C7H7N3O6 (P-1): calculated and measured properties

Volume
- calculated, r2SCAN+rVV10: 9.35 Å³/atom
- experiment: 9.99 Å³/atom (293 K, diffraction)